First-principles data

tetragonal Cs$_2$Sr$_2$PBi (P4mm, #99), +3% biaxial strain in the (100) plane, other dimensions held | PBEsol | calculated VBM–CBM gap: 0.8 eV
tetragonal W$_3$TaGeSi$_7$ (P4mm, #99) | PBEsol | bulk elastic modulus: 217 GPa
rhombohedral titanium tin platinum sulfide TiSnPtS$_6$ (R3, #146) | PBEsol+DMFT | largest lasting magnetic moment of any d shell in the paramagnetic regime: 0.000 μ_B | maximum instantaneous local moment of a d shell: 1.396 μ_B
orthorhombic Ga$_3$AlAsSb$_3$ (Pmm2, #25) | HSE06 | heat of formation: -0.3 eV per atom
Cu2ZnGeTe3S (Cm), +3.6% uniaxial strain along [010] | r2SCAN | softest optical mode frequency at q = 0 (negative if unstable): 60.28 cm-1
rhombohedral Ca$_2$PI (R$\bar{3}$m, #166) | PBEsol | mean atomic volume: 29 Å³ per atom; vs experiment: volume 29.75 Å³/atom (diffraction)
tetragonal Rb$_2$Na$_2$SeTe (P4mm, #99), on the lattice of K2Na2SeTe | r2SCAN | static relative permittivity: 7
hexagonal cesium zinc phosphide CsZnP (P$\bar{6}$m2, #187) | MACE-MPA-0+D3(BJ) (machine-learned potential) | single-crystal elastic constant C44: 17.96 GPa | isotropic Poisson ratio (VRH): 0.222 | speed of sound (longitudinal, polycrystalline): 3.764 km/s | isotropic aggregate V$_S$: 2.251 km/s | elastic-constant Debye temperature T$_D$: 243.6 K
orthorhombic titanium germanide TiGe (Imm2, #44), on the lattice of SnGe | MS2 | density of electronic states g(E) within roughly 0.2 eV on either side of the Fermi level: 0.401 states/eV per atom | spin polarization around the Fermi energy: 42.29 % | maximum site-projected spin moment: 1.366 μ_B
WAl5 (R32), +1.2% uniaxial strain along [1-100] | PBEsol | density of electronic states g(E) within roughly 0.2 eV on either side of the Fermi level: 0.260 states/eV per atom | ΔE vs. the undeformed cell: 1.267 meV per atom | uniaxial normal stress (compression negative): 2.210 GPa
chalcopyrite CuGaSe2 (I-42d) | MS-PBEl | mean atomic volume: 22 Å³ per atom; vs experiment: volume 21.76 Å³/atom (293 K, diffraction)
trigonal In$_2$AlP$_2$As (P3m1, #156) | GFN1-xTB (tight binding) | mean atomic volume: 25 Å³ per atom